crystal, symmetry, case, functional, remark, result, measured
ZnH2O2, -, two-dimensional structure, PBEsol+U, -, computed band gap 2.5 eV, -
Pb2SnTiO6, P4/mmm, -, LDA, doubtful, hole conductivity effective mass (directional harmonic mean) 1.520 m0, -
Ni, Fm-3m, -, optB88-vdW, -, volume 11 Å³ per atom, "volume 10.94 Å³/atom (293 K, diffraction)"
Ti2VC3, Immm, +1% biaxial strain in the (100) plane, PET-OMAD-S (machine-learned potential), -, strain energy Es 2.858 meV atom⁻¹; mean biaxial stress (tension positive) 4.912 GPa, -
AuZn2Ga2, Ccc2, -, PBE, -, a-axis length 5.153 Å; b-axis lattice constant 12.09 Å; c-axis length 5.826 Å; calculated density 8.552 g/cc; average distance from each atom to its closest neighbor 2.647 Å; shortest Zn–neighbor distance in the first coordination shell 2.626 Å, -
L12 TaRh3, -, -, MACE-MPA-0 (machine-learned potential), -, volume 15 Å³ per atom, volume 14.38 Å³/atom (diffraction)
Mg2Cu, P6222, -, r²SCAN, doubtful: it includes the strain energy of another functional's geometry, E_form -0.1 eV atom⁻¹, "Mg2Cu (Fddd): formation enthalpy -28.8 kJ/mol, or -0.0995 eV/atom (298 K)"
Pb2HfTiO6, Pmm2, -3% biaxial strain in the (001) plane, PBE, -, strain energy Es 8.095 meV atom⁻¹; mean biaxial stress (tension positive) -2.370 GPa, -
Co3NiAl4, Im-3m, -, PBE, -, computed band gap 0.0 eV, -
WNb2, P-3m1, -0.5% biaxial strain in the (0001) plane, PBE, -, lowest zone-centre optic mode frequency (negative when imaginary) 148.1 cm-1, -
Cd4S2SeTe, Cm, -, PET-OMat-S (machine-learned potential), -, volume 29 Å³ per atom, -
WVS2Se2, P3m1, "+2% biaxial strain in the (0001) plane, other dimensions held", SCAN, -, total magnetic moment per atom 0.2 μB per atom, -